Simulation summary

## GaZn2AgO4 in Fmm2
MVS results
optical transition energy (median): 7.462 eV

## Pd2Fe5Mn in I4/mmm
PBEsol+DMFT results
long-time d-shell moment in the paramagnet (maximum over sites): 3.390 μ_B
maximum instantaneous local moment of a d shell: 3.588 μ_B

## Zr6O3N in R32, 50% unlike-species pairs, R32 ordering
SevenNet-l3i5 (machine-learned potential) results
volume per atom: 14.5 A^3/atom

## ZrCo5 in F-43m
DFT (PBEsol) results
magnetic moment per atom: 1.08 Bohr magnetons per atom

## AlScAg2O4 in P2/m
DFT (PBEsol) results
formation energy: -2.13 eV/atom

## LiRu2Mn in R-3m, at a pressure of 3 GPa
r2SCAN meta-GGA results
magnetic moment per atom: 0.00 Bohr magnetons per atom

## Sr2Cu3O5 in Cmmm, -1% biaxial strain in the (010) plane
DFT (PBEsol) results
electronic density of states near the Fermi level (within about 0.2 eV): 0.311 states/eV per atom
ΔE vs. the undeformed cell: 1.419 meV atom⁻¹
average of the two in-plane principal stresses (tension taken as positive): -1.717 GPa

## FeTi2Si2 in Immm, +3% shear strain between [001] and [010]
DFT (PBEsol) results
calculated bandgap energy: 0.00 eV

## MgNbOsAl in F-43m
DFT-LDA results
calculated bandgap energy: 0.21 eV

## Lu6O6SeS2 in P-31m
r2SCAN meta-GGA results
formation energy: -3.44 eV/atom

## CoCaF5 in C2/m, (001) in-plane biaxial strain of -3%, no out-of-plane cell relaxation
r2SCAN meta-GGA results
maximum distance from Co to its first-shell neighbors: 1.908 Å

## MoMn in P4/nmm, at the lattice parameters of MnCr
BEEF-vdW results
magnetic moment per atom: 0.46 Bohr magnetons per atom

## NaBaTiBiO6 in F-43m
DFT (PBEsol) results
remark: doubtful
harmonic average of the effective mass of holes over crystal directions: 1.297 mₑ

## CoTeMoO6 in P2_12_12
r2SCAN+rVV10 results
remark: not the ground state
largest local magnetic moment (spin contribution): 2.646 μ_B
experiment: ordered moment = 3.444 μB (single crystal, for Co, 5 K, single-crystal neutron diffraction)

## TlFe2Te3 in Cmcm, two-up, two-down spin sequence
LDA (VWN) results
electronic density of states near the Fermi level (within about 0.4 eV): 0.796 states/eV per atom
largest local magnetic moment (spin contribution): 1.734 μ_B
relative energy ΔE (FM start = 0): -2.656 meV per Fe atom

## Ga3TeSe2 in C2/m
HSE06+D3 results
unit-cell edge length a: 17.27 Å
lattice parameter b: 3.879 Å
c-axis length: 10.16 Å
calculated density: 5.030 g/cc
⟨d_NN⟩: 2.481 Å
lattice parameter β (conventional cell): 106.2 degrees

## Ge4SiC5 in R3m, at 8 GPa
OFR2 results
electronic density of states near the Fermi level (within about 0.2 eV): 0.188 states/eV per atom

## Ca2RbCsP2 in P4mm
r2SCAN+D3(BJ) results
calculated minimum direct energy gap: 2.277 eV

## Mn2Hf2CSi2 in I4/mmm, spins alternating (001) planes
r2SCAN+SOC results
electronic density of states near the Fermi level (within about 0.4 eV): 0.490 states/eV per atom
largest local magnetic moment (spin contribution): 1.170 μ_B
maximum on-site orbital magnetic moment (absolute value): 0.015 μ_B

## FeSrBaSbO6 in F-43m
DFT (PBEsol) results
largest local magnetic moment (spin contribution): 3.764 μ_B

## Sc2NAs in R-3m
OFR2 results
volume per atom: 15.2 A^3/atom

## RhZnTi4 in P4/nmm, under uniaxial strain of +1.5% in the [110] direction
DFT-LDA results
electronic density of states near the Fermi level (within about 0.4 eV): 0.783 states/eV per atom

## perovskite-type rubidium tantalate
HSE06 hybrid DFT results
conduction-band effective mass: 0.41 mₑ

## Zr2LaCd3 in P4/mmm, at the lattice parameters of Mg3LaZr2
WC results
electronic density of states near the Fermi level (within about 0.2 eV): 1.091 states/eV per atom

## SnSrCu2Se4 in I-42m, at a pressure of 2 GPa
r2SCAN meta-GGA results
unit-cell edge length a: 6.761 Å
c-axis length: 8.353 Å
calculated density: 5.648 g/cc
⟨d_NN⟩: 2.572 Å
d_min(Se–first shell): 2.491 Å
maximum distance from Se to its first-shell neighbors: 2.523 Å

## GeSb2Se4, sheet
TASK results
calculated bandgap energy: 0.64 eV

## Mo4Ru6CoNi in Cm, +0.75% uniaxial strain along [001]
HSE06 hybrid DFT results
electronic density of states near the Fermi level (within about 0.4 eV): 0.729 states/eV per atom

## HfAg2Cl6 in R-3
GW (G0W0@r2SCAN) results
calculated bandgap energy: 5.22 eV

## InFeRuTa in F-43m
PET-OMat-S (machine-learned potential) results
longitudinal acoustic velocity (polycrystalline average): 5.255 km s⁻¹
transverse acoustic velocity v_T in polycrystalline form: 2.859 km s⁻¹
θ_D from elastic constants: 381.6 K

## Zn2Hg2BeS5 in C222_1
DFT (PBEsol) results
harmonic average of the effective mass of holes over crystal directions: 0.312 mₑ

## Mn2NiCo in P-6m2
r2SCAN meta-GGA results
remark: doubtful: the run may have ended in a false, metastable or unconverged electronic or spin state
bulk modulus B: 290 GPa

## Ba3N in Cmme
DFT (PBEsol) results
formation energy: -0.28 eV/atom